DFT results

yttrium tantalate (space group P-4m2) was studied in PBE0, where its computed direct gap Eg,dir equals 5.011 eV. As measured, YTaO4 (C2/c) has an optical gap of 5.0 eV (single crystal, absorption edge from Tauc plots of polarized transmittance).

the hafnium zirconium selenide HfZrSe4 (space group P21/m) was studied in HSE06@PBE, where its computed bandgap energy equals 1.48 eV.

Within revPBE+D3(BJ), wurtzite beryllium selenide (remark: without LO-TO splitting) is found to have a highest Γ-point phonon frequency of 591 cm-1. As measured, BeSe (F-43m) has a highest zone-centre phonon of 501 cm⁻¹ (film, Raman scattering).

24R-zinc sulphide ((11-20) biaxial strain, ε = +3%) was studied in Stillinger-Weber (force field), where its elastic strain energy equals 10.53 meV/atom and its mean in-plane normal stress in the tension-positive convention equals 2.883 GPa.

tungsten mononitride (space group P63mc) ((0001) biaxial strain, ε = +3%) was studied in DFT (PBEsol), where its cell volume per atom equals 12.0 Å³/atom. Experimentally, unstrained WN (P-6m2) has a volume of 10.23 Å³/atom (diffraction).

Within SevenNet-l3i5 (machine-learned potential), silicon carbide (space group P-6m2) is found to have an E − E(R3m) of 1230 meV/atom.

Within PBE+D3(BJ), InSbSeTe2 (space group R3m) (-1.5% biaxial strain in the (0001) plane) is found to have a strain along the (0001) plane normal of 1.718 %.

Within MACE-MPA-0 (machine-learned potential), AuVC2O6 (space group R-3) (remark: doubtful: it relaxed to a cell whose proportions differ from the given one's by over 8%; without LO-TO splitting) is found to have a highest Γ-point phonon frequency of 1189 cm-1.

AlB2N3 (space group Cm) (12 GPa) was studied in GW (G0W0@PBE), where its computed direct gap Eg,dir equals 4.731 eV.

Within DFT (PBEsol), the mercury zinc telluride HgZnTe2 (space group P63mc) is found to have a modulus of rigidity (Hill average) of 17.02 GPa, a modulus of elasticity (Hill average) of 45.30 GPa, a second-order elastic constant C11 of 66.69 GPa, a second-order elastic constant C12 of 35.39 GPa, a second-order elastic constant C13 of 29.17 GPa and a second-order elastic constant C33 of 80.94 GPa.

the tungsten molybdenum sulfide WMo3S8 (space group P-6m2) ((0001) biaxial strain, ε = -2%) was studied in PET-OMat-S+D3(BJ) (machine-learned potential), where its cell volume per atom equals 16.9 Å³/atom.

the magnesium cadmium zinc selenide MgCd2ZnSe4 (space group P3m1) was studied in MACE-MPA-0+D3(BJ) (machine-learned potential), where its B0 equals 48 GPa.

Within MACE-MPA-0 (machine-learned potential), the copper manganese titanium sulfide Cu2MnTiS4 (space group I-42m) (remark: not the ground state) is found to have a second-order elastic constant C44 of 23.99 GPa, an isotropic Poisson ratio (VRH) of 0.381, a longitudinal sound speed in the polycrystalline material of 4.931 km/s, a transverse acoustic velocity vT in polycrystalline form of 2.159 km/s and a θD from the mean sound velocity of 269.3 K.

Within DFT (PBEsol), the W-Cu compound WCu (space group R-3m) ((0001) biaxial strain, ε = -0.75%) is found to have a unit cell dimension a of 2.658 Å, a c lattice constant of 13.52 Å, a theoretical density of 14.91 g/cm^3, an average nearest-neighbor distance of 2.658 Å, a min. Cu–1NN distance of 2.658 Å and a longest center-to-vertex distance in the Cu coordination polyhedron of 2.726 Å.

the W-Mo compound WMo2 (space group P-3m1) ((0001) biaxial strain, ε = +0.5%) was studied in DFT (PBEsol), where its computed bandgap energy equals 0.00 eV.

wurtzite magnesium sulfide (Cmc2₁ starting structure) was studied in MACE-MPA-0 (machine-learned potential), where its cell volume per atom equals 23.2 Å³/atom. In the lab, MgS (Fm-3m) shows a volume of 17.61 Å³/atom (diffraction).

Within SevenNet-l3i5 (machine-learned potential), the Fe-Co-Ni compound FeCo2Ni (space group P4/mmm) is found to have a B0 of 462 GPa.

Within vdW-DF-cx, GeSiO4 (space group P21/c) is found to have a computed bandgap energy of 2.43 eV.

the Dy-Fe-Co compound DyFeCo4 (space group P-6m2) ((0001) biaxial strain, ε = +0.5%) was studied in SevenNet-l3i5 (machine-learned potential), where its elastic strain energy equals 0.405 meV/atom and its mean in-plane normal stress in the tension-positive convention equals 0.930 GPa.

Within GFN1-xTB (tight binding), wurtzite gallium nitride (space group P63mc) ((0001) biaxial strain, ε = -2%) is found to have a cell volume per atom of 12.6 Å³/atom. Measurements on unstrained GaN (P63mc) find a volume of 11.52 Å³/atom (diffraction).

the Ru-Rh-Al compound Ru3Rh2Al5 (space group P4/mmm) ((100) biaxial strain, ε = -2%) was studied in vdW-DF-cx (remark: doubtful: it includes the strain energy of another functional's geometry), where its elastic strain energy equals 15.34 meV/atom.

Within DFT (PBE), the manganese vanadium chromium carbide MnV2Cr3C8 (space group Pmm2) is found to have a maximum site-projected spin moment of 2.520 μB.

Within DFT (PBE), the tantalum iron germanide Ta3Fe2Ge (space group Fd-3m) is found to have a cell volume per atom of 14.8 Å³/atom.

GaAl3O6 (space group R-3) was studied in DFT (PBEsol), where its softest optical mode frequency at q = 0 (negative if unstable) equals 211.4 cm-1, its average high-frequency dielectric constant equals 3.376, its direction-averaged n(0) equals 1.837 and its refractive index difference ne − no equals 0.020.

Within r2SCAN meta-GGA, a sheet of WS2 is found to have a computed direct gap Eg,dir of 1.923 eV.

Within MACE-MPA-0 (machine-learned potential), the zirconium niobium molybdenum carbide Zr2Nb2MoC5 (space group R-3m) ((11-20) biaxial strain, ε = -1.5%) is found to have an elastic strain energy of 9.251 meV/atom and a mean in-plane normal stress in the tension-positive convention of -8.418 GPa.

Within DFT (PBE), Cu4GeSiSb4 (space group Amm2) is found to have a ΔEf of 0.31 eV per atom.

the Li-La-Bi compound LiLaBi2 (space group P4/nmm) (ε_[110] = +1.5%, uniaxial) was studied in DFT (PBEsol), where its longitudinal stress in uniaxial tension (+) or compression (−) equals 0.880 GPa.

Mg2Zn3O5 (space group R-3m) (at 3 GPa) was studied in DFT-LDA, where its directionally averaged hole effective mass (harmonic mean) equals 1.199 m₀.

Si4Ge3C (space group P-43m) was studied in SevenNet-0 (machine-learned potential), where its cell volume per atom equals 18.4 Å³/atom.

Within PW91, the thallium tin lead iodide Tl2SnPbI6 (space group P4/mmm) is found to have a computed direct gap Eg,dir of 0.476 eV.

Within DFT (PBEsol), the Mn-Co-Ni compound MnCoNi6 (space group P4/mmm) is found to have a softest optical mode frequency at q = 0 (negative if unstable) of 162.1 cm-1.